Simulation summary

We ran MACE-MPA-0+D3(BJ) (machine-learned potential) on CuAuRe2O8 (I-4) (remark: without LO-TO splitting) and found that its highest zone-center phonon is 928 cm-1.
We ran MACE-MPA-0 (machine-learned potential) on Ga5N2P3 (Imm2) (remark: without LO-TO splitting) and found that its highest zone-center phonon is 450 cm-1.
When trigonal Zr<sub>3</sub>Mo<sub>2</sub>WN<sub>6</sub> (P3m1) is calculated with SevenNet-l3i5 (machine-learned potential) (remark: without LO-TO splitting), the highest zone-center phonon is 625 cm-1.
When hexagonal B<sub>2</sub>NP (P-6m2) is calculated with PBE+D3(BJ) (remark: without LO-TO splitting), the highest zone-center phonon is 1349 cm-1.
We ran SevenNet-0 (machine-learned potential) on trigonal InBNP (P3m1) (remark: without LO-TO splitting) and found that its highest zone-center phonon is 780 cm-1.
We ran DFT-PBEsol on tetragonal CsPbBr<sub>2</sub>I (P4/mmm) ((100) plane strained biaxially by +0.8%) (remark: without LO-TO splitting) and found that its highest zone-center phonon is 88 cm-1.
When 1T-tantalum(IV) selenide (P-3m1) is calculated with rev-vdW-DF2 (remark: without LO-TO splitting), the highest zone-center phonon is 259 cm-1.
When cubic SrMg (Pm-3m) (pressure: 1 GPa) is calculated with PET-MAD-S 1.6 (machine-learned potential) (remark: without LO-TO splitting), the highest zone-center phonon is 180 cm-1.
We ran DFT-PBEsol on orthorhombic scandium orthotantalate (Cmmm) (remark: without LO-TO splitting) and found that its highest zone-center phonon is 813 cm-1.
When ZrSiC2 (P63mc) is calculated with PET-MAD-S 1.6 (machine-learned potential) (remark: without LO-TO splitting), the highest zone-center phonon is 865 cm-1.
We ran MACE-MPA-0+D3(BJ) (machine-learned potential) on monoclinic CSiO<sub>4</sub> (C2) (remark: without LO-TO splitting) and found that its highest zone-center phonon is 1190 cm-1.
When tetragonal rutile tin(IV) oxide ((110) plane strained biaxially by +2.4%) is calculated with r²SCAN+D3(BJ) (remark: without LO-TO splitting), the highest zone-center phonon is 738 cm-1. Measurements on unstrained SnO2 (rutile (cassiterite), P42/mnm) find a highest zone-centre phonon of 773 cm⁻¹ (Raman).